CuAlSiSe4 [I-4] by hybrid DFT (HSE06) -> calculated energy gap 2.1 eV
CsRbPt [F-43m] by r²SCAN+rVV10 -> calculated energy gap 1.7 eV
sulvanite-type Cu$_{3}$Se$_{4}$Ta by hybrid DFT (HSE06) -> calculated energy gap 2.5 eV [lab value: band gap = 2.43 eV (powder, optical absorption)]
GaOCl [Pnnm] by hybrid DFT (HSE06) -> calculated energy gap 3.4 eV
rhombohedral LaNSZn [R3m] by r²SCAN+rVV10 -> calculated energy gap 2.2 eV
monoclinic ordered CsSn$_{0.5}$Ge$_{0.5}$Br$_{3}$ [Cm] by hybrid DFT (HSE06) -> calculated energy gap 0.9 eV [lab value: CsSn0.5Ge0.5Br3 (alloy, Pm-3m): band gap = 1.9 eV (diffuse reflectance)]
cubic Cd$_{2}$GeS$_{4}$ [Fd-3m] by hybrid DFT (HSE06) -> calculated energy gap 0.7 eV
double perovskite O$_{6}$Sr$_{2}$TaY by hybrid DFT (HSE06) -> calculated energy gap 5.5 eV [lab value: optical gap = 4.7 eV (at room temperature, from the onset of optical absorption)]
matlockite-type BaBrF [P4/nmm] by hybrid DFT (HSE06) -> calculated energy gap 6.1 eV [lab value: optical gap = 7.6 eV (excitation spectrum threshold)]
orthorhombic ClFO$_{3}$Si$_{2}$ [Pmn2$_{1}$] by hybrid DFT (HSE06) -> calculated energy gap 7.5 eV
rhombohedral HgMg$_{2}$P$_{2}$ [R-3m] by r²SCANh -> calculated energy gap 1.7 eV
Mg2TiO4 [Imma] by DFT (r2SCAN) -> calculated energy gap 3.9 eV